1. NaVWO₆ [P1]: LDA heat of formation -2.47 eV atom⁻¹
2. TlAlF4 [C2/c]: HSE06 heat of formation -3.12 eV atom⁻¹
3. CuBr [P4/nmm]: r2SCAN static dielectric constant ε0 9.5; vs experiment: CuBr (γ, F-43m): static permittivity = 7.9 (298 K)
4. CoIrIn₂ [Fm3̄m]: PBEsol V/N 15.8 Å^3/atom
5. SnCl₃ [P31c]: r²SCAN+rVV10 highest zone-centre vibrational wavenumber neglecting the longitudinal-optical shift 328 1/cm, dS/dΩ of the strongest Raman line within 150–450 cm⁻¹ 255.1 10⁻⁹ per cm and steradian, total Raman dS/dΩ (non-LO modes, 150–450 cm⁻¹) 683.7 10⁻⁹ per cm and steradian, Raman peak area ratio A(strongest, 150–450 cm⁻¹)/A(total above 50 cm⁻¹) for non-LO modes 23 %
6. LaIrSi2 [Cmcm]: r2SCAN minimum plasma frequency over all directions 2.27 eV, largest principal value of the plasma frequency tensor 5.64 eV, rms Fermi velocity 5.70 10⁵ m/s, bulk resistivity times mean free path, ρ0λ 14.8 10⁻¹⁶ Ω m², product of bulk resistivity and mean free path along the most favourable axis 9.8 10⁻¹⁶ Ω m², ρλ figure of merit along the least favorable axis 46.4 10⁻¹⁶ Ω m²
7. Mg₃NiZnSn₃ [Cm]: r2SCAN theoretical density 5.24 g/cc, energy relative to the most stable decomposition products 79 meV atom⁻¹, E_coh 2.77 eV atom⁻¹, N(EF) 0.42 per eV per atom
8. NbPtSi [Pnma]: PBEsol, at 300 K with vibrations PBEsol volume at 300 K including vibrational effects 15.10 Å^3/atom; vs experiment: volume = 15.00 Å³/atom (diffraction)
9. YZrTaO6 [Cc]: r2SCAN theoretical bandgap 4.04 eV
10. TlAlSe2 [I4/mcm]: r²SCAN+rVV10 (remark: without LO-TO splitting) top zone-centre optical mode 407 1/cm
11. K3Bi2(AsO4)3 [C2/c]: r2SCAN heat of formation -1.67 eV atom⁻¹
12. Rb₃NaV₂O₇ [C2/m]: r2SCAN magnetic moment per atom 0.00 Bohr magnetons per atom